{"compound": "Li2AuAgZn2", "space_group": "P-6m2", "method": "SevenNet-l3i5 (machine-learned potential)", "elastic stiffness constant C44 [GPa]": 5.24, "Hill-averaged Poisson ratio": 0.413, "speed of sound (longitudinal, polycrystalline) [km/s]": 3.240, "aggregate shear-wave velocity VS [km/s]": 1.246, "Debye temperature from elastic constants [K]": 166.4}
{"compound": "CuCrO2", "space_group": "C2/m", "method": "RPBE", "maximum site-projected spin moment [Bohr magnetons]": 2.766, "lab value": "CuCrO2 (R-3m): ordered moment 2.8 μB (for Cr, give or take 0.2, the largest moment of an elliptical helix, at 5 K, by neutron diffraction, on a single crystal)"}
{"compound": "BaPb₂Sn₃O₉", "space_group": "P4/mmm", "method": "SCAN", "calculated bandgap energy [eV]": 1.93}
{"compound": "cubic perovskite PbSnO₃", "method": "r2SCAN", "mean atomic volume [Å³ per atom]": 13.5, "lab value": "PbSnO3 (Fd-3m): volume 15.39 Å³/atom (diffraction)"}
{"compound": "Cd₂HfO₄", "space_group": "Pbam", "method": "PBE", "lowest q = 0 optical phonon frequency ν_opt (minus sign if imaginary) [cm^-1]": 49.86}
{"compound": "GaAlN₂", "space_group": "P3m1", "system": "uniaxial strain ∥ [112̄0]: -0.75%", "method": "GW (G0W0@PBE)", "calculated direct gap Eg,dir [eV]": 4.471}
{"compound": "HfZrO4", "space_group": "P-4m2", "system": "+2.4% uniaxial strain along [001]", "method": "PBEsol", "static dielectric constant": 72.0, "lab value": "Hf0.5Zr0.5O2 (alloy): static permittivity 61 (10 nm film, 1 kHz, zero bias, oxygen-deficient (0.1 s ozone dose), mixed orthorhombic/tetragonal, small-signal capacitance)"}
{"compound": "CuSe", "space_group": "F4̄3m", "method": "LDA", "remark": "doubtful: it includes the strain energy of another functional's geometry", "total energy with respect to the P63/mmc structure [meV atom⁻¹]": -14.54}